Simulation summary

Compound  Symmetry  System  Theory  Result  measured
triclinic Li<sub>5</sub>Cr<sub>8</sub>Mo<sub>3</sub>O<sub>19</sub>  P1  -  PBE0  heat of formation -2.16 eV atom⁻¹  -
tetragonal RbCuC<sub>2</sub>  P4<sub>2</sub>/mmc  -  DFT-r2SCAN  clamped-ion permittivity ε<sub>∞</sub> computed with the r2SCAN functional 3.61  -
trigonal Ni<sub>2</sub>PdO<sub>3</sub>  P-3m1  transition: Néel  PBE force theorem, Monte Carlo  T_N (magnetic force theorem) 607 K  -
tetragonal sodium fluoborate  I-4  -  DFT-r2SCAN  net magnetic moment μ 0.00 μ_B/atom  -
tetragonal SmNi₂Ge₂  P4/nmm  -  DFT-PBE  average volume per atom 16.5 Å^3/atom  -
cubic rhenium tetrachloride  Pm-3m  -  DFT-r2SCAN  average volume per atom 21.0 Å^3/atom  -
hexagonal V<sub>2</sub>TeCl<sub>2</sub>  P6<sub>3</sub>/mmc  -  DFT-r2SCAN  heat of formation -1.19 eV atom⁻¹  -
Ra2TiPoO6  R3m  -  r2SCAN+rVV10  computed E<sub>g</sub> 2.92 eV  -
Ag3Au2Cd  P-62m  -  DFT-r2SCAN  net magnetic moment μ 0.00 μ_B/atom  -
15R-silicon carbide  -  -  DFT-PBE  density 3.17 g/cm³; decomposition energy ΔE<sub>d</sub> (compound minus competing phases) -204 meV atom⁻¹; crystal binding energy relative to isolated atoms 6.41 eV atom⁻¹  density = 3.21 g/cm³ (15R); SiC (zincblende, F-43m): cohesive energy = 6.15 eV per atom
LaMn3V4O12  Im-3  -  DFT-r2SCAN  average volume per atom 10.3 Å^3/atom  -
orthorhombic NaAgS  Fddd  -  DFT-PBE  net magnetic moment μ 0.00 μ_B/atom  -
hexagonal MnNiIn  P6<sub>3</sub>/mmc  -  DFT-r2SCAN  net magnetic moment μ 1.39 μ_B/atom  -
cubic potassium tin tribromide  P2<sub>1</sub>3  -  DFT-r2SCAN  heat of formation -1.29 eV atom⁻¹  -
BaAuGa3  I4mm  -  DFT-r2SCAN  density 7.98 g/cm³; crystal binding energy relative to isolated atoms 3.38 eV atom⁻¹; DOS at E<sub>F</sub> 0.40 per eV per atom  -
monoclinic Ag₃AuTe₂  Pc  -  r2SCAN+rVV10  bulk elastic modulus 33 GPa  Ag3AuTe2 (cubic petzite, I4132): bulk modulus = 52 GPa (powder, high-pressure XRD)
monoclinic thallium indium diselenide  Cm  -  rev-vdW-DF2  computed E<sub>g</sub> 1.25 eV  TlInSe2 (I4/mcm): band gap = 1.22 eV (single crystal, 300 K, indirect)
tetragonal CoI<sub>6</sub>  I4<sub>1</sub>/a  -  r2SCAN+U+rVV10  computed smallest valence-to-conduction band separation at the same k-point 1.38 eV  -
cubic GaMo<sub>4</sub>Te<sub>4</sub>Se<sub>4</sub>  F-43m  -  DFT-PBE  average volume per atom 24.0 Å^3/atom  volume = 23.03 Å³/atom (diffraction)
trigonal K<sub>3</sub>Co<sub>2</sub>F<sub>9</sub>  P-3m1  -  DFT-r2SCAN  largest local moment 2.99 μ_B; magnetization 0.00 T; magnetic energy difference ΔE = E<sub>other</sub> − E<sub>FM</sub> (lowest-energy other order) -55 meV per magnetic atom  -
cubic lithium hydride  F-43m  -  DFT-PBE  shear elastic modulus 16.3 GPa; Young's modulus 41 GPa  LiH (Fm-3m): shear modulus = 36 GPa (isotropic average of measured elastic constants), Young's modulus = 77.6 GPa (powder, ultrasonic pulse-echo)
orthorhombic Ba<sub>13</sub>Ni<sub>2</sub>In<sub>4</sub>  Immm  -  DFT-r2SCAN  average volume per atom 50.6 Å^3/atom  -
monoclinic CaIrO<sub>4</sub>  P2/c  transition: Néel  r2SCAN fit to orders, mean field  mean-field Néel temperature T_N from energy mapping 852 K  -
tetragonal Rb<sub>2</sub>TcOBr<sub>4</sub>  P4/mmm  -  r2SCAN+rVV10  largest local moment 1.37 μ_B; magnetization 0.00 T; magnetic energy difference ΔE = E<sub>other</sub> − E<sub>FM</sub> (lowest-energy other order) -202 meV per magnetic atom  -
tetragonal Pd<sub>5</sub>Be<sub>2</sub>Tl  P4/mmm  -  DFT-r2SCAN  heat of formation -0.45 eV atom⁻¹  -
orthorhombic Mg<sub>3</sub>Ni<sub>5</sub>Ga<sub>2</sub>H<sub>3</sub>  Amm2  -  DFT-r2SCAN  heat of formation -0.24 eV atom⁻¹  -
monoclinic CrAs<sub>2</sub>O<sub>7</sub>  P2<sub>1</sub>  -  r2SCAN+U  density 3.85 g/cm³  -
hexagonal NiPtGe  P-62m  -  DFT-r2SCAN  average volume per atom 13.5 Å^3/atom  -
NaTaN2  R-3m  -  DFT-r2SCAN  shear elastic modulus 107 GPa; Young's modulus 258 GPa  -
Fe3O4  Cm  -  r2SCAN+U  average volume per atom 10.8 Å^3/atom  Fe3O4 (Fd-3m): volume = 10.53 Å³/atom (10 K, diffraction)
trigonal Gd<sub>2</sub>BrCl<sub>3</sub>  P-3m1  -  r2SCAN+rVV10  largest local moment 7.30 μ_B; magnetization 1.16 T; magnetic energy difference ΔE = E<sub>other</sub> − E<sub>FM</sub> (lowest-energy other order) 0.0 meV per magnetic atom  -
NH4CuCl3  P222  -  r2SCAN+rVV10  average volume per atom 14.5 Å^3/atom  -